First-principles data

HSE06 hybrid DFT gives Ga on the Cd site (Ga_Cd) (site 1 of 3) in Cd6ZnS7 (space group F222) (on 1 of 12 sublattice sites) a theoretical largest E_g near the Fermi energy of 1.723 eV and a theoretical HOMO-LUMO gap of 0.000 eV.

Experiment gives MgB7 (Imma) a band gap of 1.9 eV (single crystal, UV-vis spectroscopy). AM05 gives MgB7 (magnesium heptaboride) (space group Imma) a theoretical largest E_g near the Fermi energy of 1.419 eV and a theoretical HOMO-LUMO gap of 1.419 eV.

GW (G₀W₀@PBEsol) predicts that LiSb3O8 (space group P21/c) has a theoretical largest E_g near the Fermi energy of 2.994 eV and a theoretical HOMO-LUMO gap of 2.994 eV.

SCAN predicts that SrBeSbH (space group P3m1) has a theoretical largest E_g near the Fermi energy of 1.644 eV and a theoretical HOMO-LUMO gap of 1.644 eV.

HSE06 hybrid DFT gives a neutral As vacancy (site 2 of 2) in GaAl4P2As3 (space group I-4m2) (50-atom cell) a theoretical largest E_g near the Fermi energy of 0.685 eV, a theoretical HOMO-LUMO gap of 0.613 eV, a total magnetization of the cell of 1 μB and a largest atomic spin magnetic moment of 0.066 μB.

In experiments on undoped HfS3 (ZrSe3 type, P21/m), the optical gap is 2.8 eV (optical absorption). HSE06+D3(BJ) predicts that Y on the Hf site (Y_Hf) in HfS3 (hafnium trisulphide) (space group P21/m) (on 1 of 8 sublattice sites) has a theoretical largest E_g near the Fermi energy of 1.566 eV, a theoretical HOMO-LUMO gap of 0.264 eV, a total magnetization of the cell of 1 μB and a largest atomic spin magnetic moment of 0.088 μB.

mTASK gives In3GaP3As (space group Amm2) a theoretical largest E_g near the Fermi energy of 1.507 eV and a theoretical HOMO-LUMO gap of 1.507 eV.

Measurements on undoped CuWO4 (P-1) find a band gap of 2.3 eV. HSEsol predicts that Nb substituting for W in CuWO4 (space group P21/c) (1 in 4) (remark: not the ground state) has a theoretical largest E_g near the Fermi energy of 0.656 eV, a theoretical HOMO-LUMO gap of 0.656 eV, a total magnetization of the cell of 5 μB and a largest atomic spin magnetic moment of 1.067 μB.